First-principles data

rock-salt InN by r2SCAN → volume per atom 12.6 Å3/atom; vs measured: InN (P63mc): volume 15.39 Å³/atom (diffraction)
CsLuC2O6 in #15, +1% [100] uniaxial strain by PBE (remark: doubtful) → harmonic average of the effective mass of holes over crystal directions 2.916 m_0
ZnFeO2 in P4/mmm by PW91 → magnetic moment per atom 1.01 μB per atom
K2PO3F in #62 by r2SCAN → computed Eg (direct) 5.355 eV
ZrMoC2 in P4/mmm, +1.5% biaxial strain in the (001) plane, other dimensions held by PBEsol (remark: doubtful) → strain-induced change in total energy 10.62 meV/atom
ordered Ba0.5Ca0.5O in #123 by MACE-MPA-0 (machine-learned potential) → enthalpy of formation -2.65 eV per atom
MnTe in P63/mmc, +3.38% shear strain between [0001] and [11-20] by PBEsol → mean Fermi velocity ⟨vF⟩ 3.392 10⁵ m/s, maximum local spin moment 3.743 Bohr magnetons, strain-induced change in total energy 2.551 meV/atom, τ_shear 1.114 GPa; vs measured: unstrained MnTe (NiAs type, P63/mmc): ordered moment 5 μB (for Mn)
Bi2Sb2P3Cl3 in #8 by PET-OMAD-S (machine-learned potential) → lowest Γ-point phonon frequency excluding acoustic modes (imaginary reported as negative) -25.94 1/cm
EuPd2C2 in #70 by PBE+U → magnetic moment per atom 1.41 μB per atom
ordered Mg0.5Zn0.5Se in #160, +0.5% [11-20] uniaxial strain by PBEsol → volume per atom 24.2 Å3/atom
MoSSe in #156, (0001) biaxial strain, ε = +0.75% by HSE06@PBE → computed energy band gap 0.94 eV; vs measured: MoSSe (P3m1): band gap 1.96 eV (film, 1 layer, 13 K, scanning tunnelling spectroscopy)
In6N5P in #156 by PBEsol → D(E) averaged from about 0.4 eV below to about 0.4 eV above EF 0.074 states/eV per atom
Al6P3As2Sb in #5, +2.4% shear deformation between [010] and [001] by PBE → electron band mass 0.28 m_0
ordered Ga0.5Al0.5Sb in #160 by r2SCAN → polycrystalline shear wave velocity 2.598 km s⁻¹, Debye temperature from elastic constants 278.8 K
Hf2InC MAX phase in #194 by r2SCAN → D(E) averaged from about 0.2 eV below to about 0.2 eV above EF 0.230 states/eV per atom
CdCrTe2 in R3m by PBEsol → magnetic moment per atom 1.00 μB per atom